First-principles data

TiMoC2 (P4/mmm) was studied in DFT (PBEsol), where its near-Fermi-level density of states (DOS, window half-width ≈ 0.2 eV) equals 0.405 states/eV per atom, its ⟨v_F⟩ equals 6.275 10⁵ m/s, its shear modulus (VRH average) equals 220.8 GPa, its Hill-averaged Young's modulus equals 538.3 GPa, its elastic stiffness c11 equals 598.3 GPa and its elastic stiffness c12 equals 227.7 GPa.
Within DFT (PBE), L10 NiFe (P4/mmm) (started as Cmmm) is found to have a cell volume per atom of 11 Å³/atom. In experiments on NiFe (P4/mmm), the volume is 11.49 Å³/atom (diffraction).
SnGeO4 (P21/c) (-1.5% biaxial strain in the (100) plane) was studied in PET-OMat-S (machine-learned potential), where its E_strained − E_unstrained equals 4.829 meV/atom and its average of the two in-plane principal stresses (tension taken as positive) equals -4.777 GPa.
Pb3SnRu2O9 (P4/mmm) was studied in DFT (PBEsol), where its cell volume per atom equals 13 Å³/atom.
BaMoS4 (I41/a) (-1% uniaxial strain along [001]) was studied in DFT (r2SCAN), where its harmonic average of the effective mass of holes over crystal directions equals 1.291 mₑ, its E_strained − E_unstrained equals 0.306 meV/atom and its uniaxial stress (+ tensile, − compressive) equals -0.301 GPa.
Within DFT (PBEsol), InGa3N4 (P3m1) (+1% biaxial strain in the (0001) plane, other dimensions held) is found to have a calculated bandgap energy of 0.6 eV. In the lab, In0.25Ga0.75N (alloy, wurtzite, P63mc) shows a band gap of 2.71 eV (film, spectroscopic ellipsometry).
ZnSiAsSb (R3m) (-1% biaxial strain in the (0001) plane) was studied in PBE+D3(BJ), where its calculated bandgap energy equals 0.0 eV.
SnCd3Se2Te2 (P4mm) (+2% biaxial strain in the (001) plane) was studied in rev-vdW-DF2, where its near-Fermi-level density of states (DOS, window half-width ≈ 0.2 eV) equals 0.241 states/eV per atom, its E_strained − E_unstrained equals 6.604 meV/atom and its average of the two in-plane principal stresses (tension taken as positive) equals 2.046 GPa.
Within DFT (LDA), Ga2SeS (P3m1) (+2% uniaxial strain along [1-100], other dimensions held) is found to have a calculated minimum direct band gap of 0.656 eV.
Within r2SCAN+rVV10, CuSe (P4/nmm) (remark: doubtful: it includes the strain energy of another functional's geometry) is found to have a relative energy E_rel (reference: P63/mmc structure) of 55.46 meV/atom.
Within DFT (LDA), ZrMoN2 (P-3m1) (-1% uniaxial strain along [1-100]) is found to have a cell volume per atom of 11 Å³/atom.
Zn4TeSeS2 (Cm) was studied in DFT (r2SCAN), where its formation energy equals -0.8 eV/atom.
Within EAM (force field), CoPt2Ni (P3m1) (+1.5% biaxial strain in the (0001) plane) is found to have an E_strained − E_unstrained of 5.781 meV/atom and an average of the two in-plane principal stresses (tension taken as positive) of 4.666 GPa.
Zr4WC5 (R-3m) was studied in DFT (PBEsol), where its near-Fermi-level density of states (DOS, window half-width ≈ 0.2 eV) equals 0.243 states/eV per atom.
Within DFT (PBE), delta-WN (P-6m2) is found to have a cell volume per atom of 10 Å³/atom. In experiments on it, the volume is 10.23 Å³/atom (diffraction).
Within DFT (PBEsol), ScGaO3 (C2/m) is found to have a formation energy of -2.8 eV/atom.